Simulation summary

compound; symmetry; system; functional; remark; result; observed
Li5CuO4; C2/m; -; PBEsol; -; me* 1.14 m₀; -
Sn₇Se₅Te₂; R3̄m, rhombohedral; -; PET-MAD-S 1.6 (machine-learned potential); -; ΔHf -0.37 eV per atom; -
TaFeNiAl; F4̄3m, cubic; -; r2SCAN; -; lowest q = 0 optical phonon frequency ν_opt (minus sign if imaginary) 199.1 cm⁻¹; -
Mg₂BeHgZn₂Te₆; C2, monoclinic; -; HSE06; -; theoretical band-gap energy 2.09 eV; -
Au₂CrO₂; P3̄m1, trigonal; biaxial ε∥ = -0.5%, (0001) plane; HISS; doubtful; electronic density of states near the Fermi level (within about 0.2 eV) 0.157 states/eV per atom; -
PbPtS2Se2; Imm2; -; PET-OMat-S (machine-learned potential); without LO-TO splitting; highest optical phonon frequency at Γ 306 cm⁻¹; -
CsNa₂CeCl₆; R3, rhombohedral; -; MGGAC; -; magnetic moment 0.10 μB/atom; -
Ga₂GeTe; I4̄2d, tetragonal; (001) biaxial strain, ε∥ = +3%, ε⊥ = 0; PET-OMat-S (machine-learned potential); without LO-TO splitting; highest optical phonon frequency at Γ 251 cm⁻¹; -
Al₂GeO; I4̄2d, tetragonal; -; PBEsol; doubtful: the cell is unstable against strain in DFT; "C11 70.75 GPa; C12 129.9 GPa; C13 76.26 GPa; C33 163.6 GPa; C44 23.87 GPa"; -
Rh₄ZnGe₂; P4/mmm, tetragonal; -; PET-OMat-S (machine-learned potential); without LO-TO splitting; highest optical phonon frequency at Γ 258 cm⁻¹; -
Mg₂Al₃InSe₈; R3̄m, rhombohedral; -; PBEsol; -; bulk elastic modulus 64 GPa; -
Hg2Mg2Se3Te; P-4m2; -; r2SCAN; -; ΔHf -0.82 eV per atom; -
NaBiTi₂O₆; R3, rhombohedral; -; SevenNet-0 (machine-learned potential); without LO-TO splitting; highest optical phonon frequency at Γ 756 cm⁻¹; -
Ba2SnGe; Amm2; -; optB88-vdW; -; "electronic density of states near the Fermi level (within about 0.2 eV) 0.394 states/eV per atom; average vF 3.504 10⁵ m/s"; -
La₂CF₂; P3̄m1, trigonal; -; r2SCAN; -; me* 0.71 m₀; -
NbMoPd; P4/nmm, tetragonal; -; PBEsol; -; cell volume per atom 15.8 Å^3/atom; -
AgScS₂; P3m1, trigonal; lattice fixed to that of AgAlS₂; HSE06; -; theoretical smallest valence-to-conduction band gap at the same k-point 2.215 eV; -
Ga₃AlN₄; I4̄2m, tetragonal; -; DD-RSH-CAM; -; theoretical band-gap energy 4.09 eV; Al0.25Ga0.75N (alloy, amorphous): optical gap 4.1 eV (film, from transmission cutoff near 300 nm, UV-visible transmission)
Ga₃AlP₂As₂; Fmm2, orthorhombic; sheared by +1.8% between the [010] and [001] axes; TM; doubtful: the cell isn't fully relaxed; "strain energy 0.962 meV atom⁻¹; τ_shear 1.122 GPa"; -
Na₂Cu₂SSe; Amm2, orthorhombic; -; PBEsol; -; me* 0.28 m₀; -
CaF2-type CoSi₂; -; (111) biaxial strain, ε∥ = +2%, ε⊥ = 0; SCAN+rVV10; -; "electronic density of states near the Fermi level (within about 0.2 eV) 0.338 states/eV per atom; average vF 7.605 10⁵ m/s; strain energy 13.83 meV atom⁻¹; average in-plane stress (tensile positive) 8.274 GPa"; -
CuGaSe2; P3m1; -; LDA; -; cell volume per atom 21.2 Å^3/atom; CuGaSe2 (I-42d): volume 21.76 Å³/atom (293 K, diffraction)
GaBNAs; P-6m2; -2% biaxial strain in the (0001) plane; PET-OMAD-S+D3(BJ) (machine-learned potential); doubtful: it relaxed to a cell whose proportions differ from the given one's by over 8%; "strain energy 21.18 meV atom⁻¹; average in-plane stress (tensile positive) -11.89 GPa"; -
Sc2B; P-3m1; on the lattice of Sc2C; r2SCAN+D3(BJ); -; "average nearest-neighbor distance ⟨dNN⟩ 2.352 Å; mean distance between the boron site and the 6 closest atoms 2.352 Å"; -
KLi₂BP₂; I4/mmm, tetragonal; -; PET-OMat-S (machine-learned potential); without LO-TO splitting; highest optical phonon frequency at Γ 1113 cm⁻¹; -
alpha-KrF2; I4/mmm; -; rVV10; without LO-TO splitting; highest optical phonon frequency at Γ 470 cm⁻¹; -
YTlSSe; P6̄m2, hexagonal; -1.2% [0001] uniaxial strain; LC-ωPBE; -; "theoretical smallest valence-to-conduction band gap at the same k-point 7.351 eV; strain energy 0.911 meV atom⁻¹; σ (uniaxial, tension positive) -0.882 GPa"; -
TiPd5; Cmmm; -; PBEsol; -; cell volume per atom 14.5 Å^3/atom; -
PtTeBr₂; P2₁/m, monoclinic; -; SCAN+rVV10; -; theoretical band-gap energy 1.21 eV; -
Ti₂Mo; C2/m, monoclinic; -; rSCAN; -; theoretical band-gap energy 0.00 eV; -
SnPb₃F₄Br₄; Cm, monoclinic; -; r2SCAN+rVV10; doubtful: the cells may differ in a second way, such as a distortion that only some of them made, so their differences needn't come from the stated change; cell volume per atom 26.4 Å^3/atom; -
Al₄As₃Sb; Amm2, orthorhombic; -; r2SCAN; -; "lowest q = 0 optical phonon frequency ν_opt (minus sign if imaginary) 61.98 cm⁻¹; mean phonon thermal conductivity κph at a temperature of 300 K 49.16 W/(m·K); mean κ_lat of the monoisotopic crystal at T = 300 K 49.97 W/(m·K)"; -